1. GeSi2N4 (space group Pm), +1.5% [010] uniaxial strain: PET-OMAD-S (machine-learned potential) average volume per atom 11.2 Å3/atom
2. Chevrel-type Mo6LuS8: LDA average volume per atom 16.9 Å3/atom
3. CSi3 (space group P3m1), (0001) in-plane biaxial strain of +1.2%: r2SCAN average volume per atom 15.0 Å3/atom
4. AlNbTiC (space group P-6m2), (0001) in-plane biaxial strain of +0.5%: optB88-vdW average volume per atom 14.4 Å3/atom
5. PtCo3Mn2 (space group Cmmm): SevenNet-0 (machine-learned potential) average volume per atom 12.1 Å3/atom
6. HgCd2Te3 (space group I-4m2): PET-OMAD-S (machine-learned potential) average volume per atom 34.4 Å3/atom
7. GeSi3O8 (space group P3), -1.5% biaxial strain in the (0001) plane: r2SCAN average volume per atom 15.7 Å3/atom
8. Au2Th (space group P6/mmm): r2SCAN average volume per atom 22.7 Å3/atom [experiment: volume 22.25 Å³/atom (diffraction)]
9. ordered Sn0.25Si0.75 (space group P3m1), (0001) in-plane biaxial strain of -0.8%: revPBE average volume per atom 23.9 Å3/atom
10. Mg2ZnO3 (space group P-3m1), +1% biaxial strain in the (0001) plane: rigid-ion Morse (force field) average volume per atom 11.3 Å3/atom
11. titanium(IV) oxide (space group P6_222): LDA average volume per atom 19.1 Å3/atom [experiment: TiO2 (P42/mnm): volume 10.38 Å³/atom (diffraction)]
12. ordered In0.5Al0.5P (space group P-4m2), (001) in-plane biaxial strain of -1%: GFN1-xTB (tight binding) average volume per atom 23.6 Å3/atom
13. ordered RuGe0.5Si0.5 (space group P2_1), +1.6% [001] uniaxial strain: PBEsol average volume per atom 13.6 Å3/atom
14. ordered Hf0.25Zr0.75O2 (space group P1), (001) in-plane biaxial strain of -3%: PBE average volume per atom 11.6 Å3/atom
15. bismite (bismuth sesquioxide): PBEsol average volume per atom 16.2 Å3/atom [experiment: volume 16.47 Å³/atom (diffraction)]
16. ordered Pd2Ge0.5Si0.5 (space group Pmmn): PBE average volume per atom 14.9 Å3/atom